DFT results

Crystal; Symmetry; System; Functional; Remark; Volume [Å³ per atom]; measured
monoclinic SiO2; C2/c, No. 15; -; BKS (force field); doubtful: it relaxed to a cell whose proportions differ from the given one's by over 8%; 13.2; volume 17.22 Å³/atom (diffraction)
rhombohedral Ti3HfCN3; R3m, No. 160; -; PET-OMat-S (machine-learned potential); -; 10.3; -
tetragonal ordered CuGa0.5In0.5Se2; I-4, No. 82; -2.4% biaxial strain in the (001) plane; PBEsol; -; 22.3; -
rhombohedral ordered GaP0.2As0.8; R3m, No. 160; -; CHGNet 0.3.0 (machine-learned potential); -; 23.0; -
cubic TaNi3 intermetallic; Fm-3m, No. 225; -; r2SCAN; -; 12.2; TaNi3 (Pmmn): volume 12.22 Å³/atom (diffraction)
tetragonal Ti2Ta2NbCo5 intermetallic; P4/mmm, No. 123; -; vdW-DF; -; 14.2; -
cubic lanthanum cobalt titanium oxide (La2CoTiO6); Fm-3m, No. 225; -; PBEsol; -; 11.4; -
orthorhombic barium strontium cobalt oxide (BaSrCoO3); Imm2, No. 44; at 3 GPa; PET-OMat-S (machine-learned potential); -; 15.5; -